Simulation summary

PBE0@PBE predicts that a (100)-oriented surface of orthorhombic hafnium molybdenum oxide HfMoO5 in Pmn2_1, no. 31 (7.7 Å film) has a calculated smallest direct gap of 4.831 eV. PBEsol predicts that the (11-20) surface of Si3Ge2Sn in P3m1 (8.0 Å film, hydrogen-capped) has a calculated smallest direct gap of 1.052 eV. HSE06 gives SiC in P3m1 a calculated smallest direct gap of 3.289 eV. Experimentally, SiC (cubic, F-43m) has a smallest direct gap of 6.0 eV (300 K). PBEsol predicts that a (001)-oriented surface of monoclinic Al2Ga2GeO8 in C2/m, no. 12 (7.6 Å film) has a calculated smallest direct gap of 1.349 eV. HSE06@PBE predicts that a (110)-oriented surface of stishovite (silicon(IV) oxide) in P4_2/mnm, no. 136 (5.9 Å film) has a calculated smallest direct gap of 6.170 eV. When bulk SiO2 (P42/mnm) is measured, the optical gap is 8.75 eV (single crystal, 290 K, optical absorption threshold). PBE predicts that a (001)-oriented surface of monoclinic PdPtSe2S2 in P2_1/c, no. 14 (5.6 Å film) has a calculated smallest direct gap of 0.823 eV. PBEsol+D3(BJ) predicts that a nanosheet of rhombohedral InSbSe3 in R3m, no. 160 (2 layers) has a calculated smallest direct gap of 0.731 eV. In experiments on bulk InSbSe3 (Pnma), the band gap is 0.92 eV (optical measurement). r²SCAN predicts that zinc-blende indium monophosphide in F-43m, no. 216 has a calculated smallest direct gap of 1.117 eV. When it is measured, the band gap is 1.35 eV (cubic (-43m)). HSE06@PBE predicts that a (11-20)-oriented surface of rhombohedral gallium aluminum oxide GaAlO3 in R3c, no. 161 (7.3 Å film) has a calculated smallest direct gap of 3.961 eV. In experiments on GaAlO3 (alloy, R-3c), the band gap is 6.45 eV (film, XPS energy-loss onset). HSE06@PBE predicts that a nanosheet of beta-gallium monosulfide (3 layers) has a calculated smallest direct gap of 2.809 eV. Experimentally, bulk GaS (hexagonal, P63/mmc) has a smallest direct gap of 3.05 eV. r²SCAN predicts that a (110)-oriented surface of zinc-blende SiGe in F-43m, no. 216 (7.9 Å film, hydrogen-capped) has a calculated smallest direct gap of 1.500 eV. r²SCAN gives a (010)-oriented surface of orthorhombic scandium indium nitride ScInN2 in Pmmn, no. 59 (9.2 Å film) a calculated smallest direct gap of 2.214 eV. HSE06@PBE gives a (11-20)-oriented surface of trigonal gallium aluminum nitride GaAlN2 in P3m1, no. 156 (7.9 Å film) a calculated smallest direct gap of 3.413 eV. HSE06@PBE predicts that a (11-20)-oriented surface of rhombohedral caesium hexafluoroantimonate (CsSbF6) in R-3, no. 148 (11.3 Å film) has a calculated smallest direct gap of 7.881 eV. HSE06@PBE predicts that a nanosheet of rhombohedral BiSbI6 in R3, no. 146 (3 layers) has a calculated smallest direct gap of 2.787 eV. PBE0@PBE predicts that a (11-20)-oriented surface of wurtzite gallium monoarsenide in P6_3mc, no. 186 (4.1 Å film) has a calculated smallest direct gap of 3.209 eV. Measurements on bulk GaAs (sphalerite, F-43m) find a band gap of 1.42 eV (298 K). LDA gives a nanosheet of berndtite (stannic sulfide) in P-3m1, no. 164 (5 layers) a calculated smallest direct gap of 1.484 eV. In the lab, bulk SnS2 (CdI2 type (C6), P-3m1) shows a smallest direct gap of 2.88 eV (direct transition, optical absorption). rSCAN predicts that a (001)-oriented slab of scandium tin oxide Sc2SnO5 (about 10 Å thick (on the ordered crystal's own axes), with Se for the outermost O) has a calculated smallest direct gap of 0.213 eV. PBEsol predicts that cubic boron nitride has a calculated smallest direct gap of 8.736 eV. Experiment gives BN (hexagonal (layered), P63/mmc) a smallest direct gap of 6.42 eV (film, 300 K, photocurrent excitation spectroscopy). HSE06 predicts that monoclinic scandium indium sulfide ScInS3 in Cm, no. 8 has a calculated smallest direct gap of 2.039 eV. PBE+D4 predicts that Ga2Se3 in P6122 has a calculated smallest direct gap of 1.149 eV. When Ga2Se3 (α, sphalerite, F-43m) is measured, the smallest direct gap is 2.1 eV. HSE06@PBE predicts that InAlN2 in Pmc21 has a calculated smallest direct gap of 2.501 eV. Experiment gives Al0.5In0.5N (alloy, wurtzite, P63mc) an optical gap of 2.56 eV (film, sputtered on sapphire, degenerate n-type 10^20-10^21 cm-3, Burstein-Moss shifted). HSE06@PBE predicts that orthorhombic Ga5P4Sb in Imm2, no. 44 has a calculated smallest direct gap of 1.255 eV. HSE06@PBE predicts that monoclinic GeSiO4 in P2_1, no. 4 has a calculated smallest direct gap of 5.892 eV.